{"compound": "Sn₂SeBr₂", "space_group": "R-3m, rhombohedral", "method": "r2SCAN+rVV10", "formation energy [eV per atom]": -0.63}
{"compound": "Sn₂AlInLi₂", "space_group": "P-4m2, tetragonal", "method": "DFT-r2SCAN", "theoretical band gap [eV]": 0.14}
{"compound": "NaCaFeF6", "space_group": "P-31c", "method": "r2SCAN+U", "remark": "the magnetic order is undecided", "largest atomic moment [μB]": 4.10, "magnetisation [T]": 0.00, "lead of parallel spins over the best other order [meV per magnetic atom]": 0.0}
{"compound": "MoO3", "space_group": "R3c", "method": "DFT-r2SCAN", "volume [Å³ per atom]": 13.5, "observed": "MoO3 (Pnma): volume 12.69 Å³/atom (diffraction)"}
{"compound": "UTiC2", "space_group": "Pnma", "method": "r2SCAN+rVV10", "theoretical band gap [eV]": 0.00}
{"compound": "PdCs₂Br₄Cl₂", "space_group": "I4/mmm, tetragonal", "method": "r2SCAN+rVV10", "net magnetic moment [μB per atom]": 0.00}
{"compound": "Nb₂Mn₃Ca₂O₁₂", "space_group": "R3, rhombohedral", "method": "DFT-r2SCAN", "density [g/cm³]": 4.57, "energy above competing phases [meV/atom]": 42, "cohesive energy [eV/atom]": 5.89}
{"compound": "Ce5Pa", "space_group": "I41/amd", "method": "DFT-r2SCAN", "shear modulus [GPa]": 35.3, "Young's modulus [GPa]": 87}